Formula & Symmetry & Case & Theory & Remark & Result & experimental value \\
\hline
hexagonal AlBNAs & P$\bar{6}$m2 & - & PBE+D3(BJ) & - & formation energy -0.12 eV/atom & - \\
cubic TiZrBa$_2$O$_6$ & Fm$\bar{3}$m & - & DFT-PBEsol & - & volume 13.5 Å³/atom & - \\
NbNO & I41md & +2% uniaxial strain along [110], other dimensions held & HSE06@PBE & - & calculated band gap 2.45 eV & NbNO (P21/c): optical gap 2.1 eV (at an unstated temperature, on a film) \\
face-centered cubic iridium & - & - & GFN1-xTB (tight binding) & - & volume 15.3 Å³/atom & volume 14.15 Å³/atom (diffraction) \\
rhombohedral AlGaPAs & R3m & +1% (11$\bar{2}$0) biaxial strain, out-of-plane dimension fixed & DFT-PBEsol & - & lowest optical phonon at the zone centre (negative if imaginary) 82.05 cm⁻¹ & - \\
monoclinic PdAgCo$_2$ & P2/m & FM ordering & DFT-PBEsol & - & formation energy 0.30 eV/atom & - \\
cubic Zn$_3$Zr & Pm$\bar{3}$m & - & WC & - & volume 16.1 Å³/atom & - \\
trigonal Mo$_2$S$_3$Se & P3m1 & (0001) plane strained biaxially by -1.5% & PBE+D3(BJ) & - & lattice constant a 3.131 Å; lattice constant c 12.30 Å; density 5.838 g/cm³; mean distance to the nearest neighbour 2.411 Å; shortest distance from Se to its first shell of neighbours 2.511 Å; longest distance from Se to its first shell of neighbours 2.511 Å & - \\
TiNbCo4 & Pmma & +0.8% biaxial strain in the (010) plane & PET-OMat-S (machine-learned potential) & - & energy relative to the unstrained cell 1.833 meV/atom; mean in-plane stress, positive in tension 2.893 GPa & - \\
tetragonal Au$_4$Ti & I4/m & - & DFT-PBE & - & volume 17.3 Å³/atom & - \\
AgCu4 & C2/m & +2% biaxial strain in the (100) plane, other dimensions held & DFT-r2SCAN & doubtful & energy relative to the unstrained cell 8.842 meV/atom & - \\
arsenopyrite (iron arsenic sulfide) & - & +2.25% shear, axes [100] and [010] & DFT-PBE & - & mean electron effective mass 2.79 m_e & - \\
β-tin nitride & - & - & DFT-r2SCAN & doubtful & calculated smallest direct gap 0.541 eV & Sn3N4 (γ, spinel, Fd-3m): band gap 1.6 eV (direct, approximate) \\
monoclinic TaReAs$_3$ & Cm & (100) plane strained biaxially by +1% & DFT-PBE & - & density of states within about 0.2 eV of the Fermi level 0.365 states/eV per atom & - \\
tetragonal NaInO & P4/mmm & (001) plane strained biaxially by +1.5% & DFT-PBE & - & strain normal to the (001) plane -0.267 % & - \\
tetragonal SnZrSrBaO$_6$ & P4$_2$/mmc & - & DFT-r2SCAN & doubtful & mean electron effective mass 0.50 m_e & - \\
monoclinic GeSn$_2$N$_4$ & P2$_1$/m & - & DFT-PBEsol & - & shortest distance from N to its first shell of neighbours 1.830 Å; longest distance from N to its first shell of neighbours 2.061 Å & - \\
BBr$_4$Na & Cmcm & - & DFT-PBEsol & - & volume 30.2 Å³/atom & - \\
monoclinic SnGe$_6$SeTe$_6$ & Cm & +3% uniaxial strain parallel to [100] & DFT-PBE & - & hole mass (harmonic mean over directions) 0.216 m_e & - \\
ZrAsBr & - & sheet & PBE0@PBE & - & calculated band gap 3.01 eV & - \\
hexagonal Co$_4$NbTa & P$\bar{6}$m2 & (0001) plane strained biaxially by -0.8% & DFT-PBE & - & net magnetic moment 0.21 μB/atom & - \\
Si2CO6 & C222 & - & HSE06@PBE & - & calculated band gap 7.85 eV & - \\
monoclinic Pb$_{10}$TlAu$_3$Cr$_2$ & C2 & - & DFT-PBE & - & lattice constant a 12.35 Å; lattice constant b 13.33 Å; lattice constant c 5.756 Å; β of the conventional cell 111.8 ° & - \\
Sr2ZrGeO6 & Fm-3m & - & HSE06@PBE & - & calculated smallest direct gap 6.341 eV & - \\